trigonal HfSeS (space group P-3m1, trigonal); PBE+D3(BJ); mean atomic volume 23 Å³/atom
rhombohedral Zn₅Ge (space group R32, rhombohedral), under biaxial strain of +2.25% in the (0001) plane; PBE; mean atomic volume 17 Å³/atom
Sn4PtSe10 (space group P-3m1), +3% uniaxial strain along [11-20]; rev-vdW-DF2; mean atomic volume 25 Å³/atom
rhombohedral AgNbP₂ (space group R-3m, rhombohedral); vdW-DF-C09; mean atomic volume 17 Å³/atom
In5P2As2Sb (space group Imm2), -3% biaxial strain in the (001) plane; PBE; mean atomic volume 29 Å³/atom
rhombohedral In₂NSb (space group R3m, rhombohedral), +1.5% strain applied along the [11-20] axis; PBEsol; mean atomic volume 24 Å³/atom
PbGeSi14 (space group P-42m), +1.6% uniaxial strain along [001]; PET-MAD-S 1.6 (machine-learned potential); mean atomic volume 21 Å³/atom
BaHg2As2 (space group I4/mmm), -1.2% uniaxial strain along [110]; PET-OMAD-S (machine-learned potential); mean atomic volume 26 Å³/atom
TaNb3Sb4 (space group Pmm2); PBE; mean atomic volume 21 Å³/atom
trigonal ordered HgS₀.₈₇₅Se₀.₁₂₅ (space group P3m1, trigonal); PET-OMAD-S (machine-learned potential); mean atomic volume 26 Å³/atom
La2Ag5Al (space group R-3m); PET-OMat-S (machine-learned potential); mean atomic volume 23 Å³/atom
In2Ga3PSb4 (space group R3m); PBE; mean atomic volume 31 Å³/atom
CsRbSnF6 (space group P3m1); LDA; mean atomic volume 16 Å³/atom
brucite-type H₂CdO₂, under biaxial strain of -2.4% in the (0001) plane; r2SCAN+D4; mean atomic volume 10 Å³/atom; vs experiment: unstrained H2CdO2 (Cm): volume = 9.85 Å³/atom (diffraction)
MgSnAs2 (space group R3m); PBEsol; mean atomic volume 28 Å³/atom
rhombohedral Ni₃Fe (space group R-3m, rhombohedral), -3.6% strain applied along the [0001] axis; PET-OMat-S (machine-learned potential); mean atomic volume 10 Å³/atom; vs experiment: unstrained Ni3Fe (Pm-3m): volume = 11.14 Å³/atom (diffraction)
hcp Fe (space group P6₃/mmc, hexagonal), -1.5% strain applied along the [11-20] axis; PET-OMAD-S (machine-learned potential); mean atomic volume 10 Å³/atom; vs experiment: unstrained Fe (Im-3m): volume = 11.77 Å³/atom (300 K, diffraction)
cubic Ta₃Sn (space group Pm-3n, cubic); PBEsol; mean atomic volume 18 Å³/atom; vs experiment: volume = 18.36 Å³/atom (diffraction)
ZnHf2O5 (space group Cmcm); SevenNet-l3i5 (machine-learned potential); mean atomic volume 14 Å³/atom
trigonal B₃AsSb₂ (space group P3m1, trigonal); BLYP+D3; mean atomic volume 18 Å³/atom
monoclinic TiRe₇ (space group P2/m, monoclinic); r2SCAN; mean atomic volume 15 Å³/atom
tetragonal Ga₃P₂Bi (space group I-4m2, tetragonal); r2SCAN; mean atomic volume 24 Å³/atom
AlB2-type ScB₂; r2SCAN; mean atomic volume 10 Å³/atom; vs experiment: volume = 10.08 Å³/atom (diffraction)
orthorhombic PdCuCoSn (space group Pmm2, orthorhombic); PBEsol; mean atomic volume 14 Å³/atom
ZrVC2 (space group P4/mmm); MACE-MPA-0 (machine-learned potential); mean atomic volume 11 Å³/atom
diamond (C), +1.5% strain applied along the [001] axis; PBE; mean atomic volume 6 Å³/atom; vs experiment: unstrained C (Fd-3m): volume = 5.67 Å³/atom (diffraction)
SnGe (space group F-43m), +3% biaxial strain in the (001) plane; RPBE; mean atomic volume 32 Å³/atom
monoclinic PdPt₂Co₃O₆ (space group C2/m, monoclinic), under biaxial strain of -2.4% in the (001) plane; PET-OMat-S (machine-learned potential); mean atomic volume 10 Å³/atom
tetragonal WAs₂ (space group I4/mmm, tetragonal); PBEsol; mean atomic volume 18 Å³/atom
cubic Sn₄Ge₃C (space group P-43m, cubic), external pressure of 3 GPa; PBE; mean atomic volume 25 Å³/atom
hexagonal ordered CuSe₀.₅Te₀.₅ (space group P-6m2, hexagonal), +1.6% strain applied along the [0001] axis; r2SCAN; mean atomic volume 19 Å³/atom
NiPtGeSi (space group Pm); PET-OMat-S (machine-learned potential); mean atomic volume 15 Å³/atom